First-principles data

| formula | space group | case | experiment | theory | remark | volume per atom [Å³ per atom] |
|---|---|---|---|---|---|---|
| Hg1 Se1 Te1 Zn1 | No. 160 | - | - | DFT-PBEsol | - | 28.4 |
| Lu1 O8 Sc1 Ta2 | No. 3 | uniaxially strained by +1.5% along [001] | - | DFT-PBE | - | 12.5 |
| cubic CdF2 | - | biaxial ε∥ = +1.6%, (111) plane | unstrained CdF2 (Fm-3m): volume 13.03 Å³/atom (diffraction) | DFT-PBE | - | 13.9 |
| Cr3Si-type Nb3Pt | - | - | volume 17.16 Å³/atom (diffraction) | MACE-MPA-0 (machine-learned potential) | - | 17.5 |
| B1 N6 Sc4 Y1 | No. 99 | - | - | MACE-MPA-0 (machine-learned potential) | - | 11.7 |
| Ag6 Bi1 Ga1 | No. 25 | biaxial ε∥ = -1.5%, (001) plane | - | SevenNet-0 (machine-learned potential) | - | 19.8 |
| F5 Li2 O1 Ta1 | No. 144 | - | - | DFT-PBE | - | 11.3 |
| Co4 Mn3 | No. 166 | - | - | DFT (LDA) | - | 9.8 |
| KH | Fm-3m | - | volume 23.15 Å³/atom (diffraction) | DFT-PBEsol | - | 21.7 |
| S1 Se1 W1 | No. 160 | - | - | optB88-vdW | - | 19.8 |
| Al1 Ga1 P2 | No. 115 | uniaxially strained by -0.75% along [001] | - | PET-MAD-S 1.6 (machine-learned potential) | - | 20.3 |
| rhombohedral KNbO3 | - | - | KNbO3 (P4mm): volume 12.98 Å³/atom (diffraction) | DFT-PBEsol | - | 12.8 |
| Ge1 Si1 | No. 194 | - | - | vdW-DF-C09 | - | 18.3 |
| C2 Hf1 Si1 Ta2 | No. 156 | - | - | DFT-PBE | - | 13.7 |
| AgCu2Au | P3m1 | - | - | PET-MAD-S 1.6 (machine-learned potential) | - | 14.8 |
| Ge3SiO8 | C2 | - | - | PET-MAD-S 1.6 (machine-learned potential) | - | 14.6 |
| Bi1 Ca1 Fe1 O6 Pb1 | No. 216 | - | - | MACE-MPA-0 (machine-learned potential) | - | 13.8 |
| NiAgIn2 | P2/m | - | - | DFT-PBEsol | - | 19.3 |
| PbSrSn2O6 | P-6m2 | - | - | DFT (r2SCAN) | - | 15.2 |
| Cd5Zn3Se8 | Cm | - | - | Stillinger-Weber (force field) | - | 25.7 |
| As1 Ga3 P2 | No. 9 | - | - | MACE-MPA-0 (machine-learned potential) | - | 21.7 |
| Ca2 Ge1 N4 Ti1 | No. 82 | - | - | PET-OMAD-S (machine-learned potential) | - | 13.7 |
| Fe1 Pt1 | No. 221 | - | Fe1 Pt1 (P4/mmm): volume 13.70 Å³/atom (diffraction) | DFT-PBE | not the ground state | 14.3 |
| Ni1 Si4 Ti2 W1 | No. 6 | biaxial ε∥ = -3%, (100) plane | - | MACE-MPA-0 (machine-learned potential) | - | 13.4 |
| Ge3 Pb2 Sn5 | No. 8 | - | - | DFT-PBE | - | 33.7 |
| C1 Ge2 Hf1 Si2 | No. 8 | - | - | DFT (r2SCAN) | - | 17.8 |
| MgLaLuO4 | I4mm | - | - | DFT (LDA) | - | 12.0 |
| Ga1 In1 N2 | No. 115 | - | - | DFT-PBE | - | 13.8 |
| Mg2ZnO3 | Immm | +2% biaxial strain in the (010) plane | - | revPBE | - | 10.3 |
| Sb2 Se3 | No. 62 | biaxial ε∥ = -2%, (100) plane | unstrained Sb2 Se3 (Pnma): volume 27.09 Å³/atom (diffraction) | PET-OMAD-S+D3(BJ) (machine-learned potential) | - | 24.1 |
| Ge3 Si7 | No. 44 | biaxial ε∥ = +3%, (001) plane | - | PET-OMAD-S (machine-learned potential) | - | 21.3 |
| Cu2TiSnO6 | R3 | - | - | DFT-PBEsol | - | 10.7 |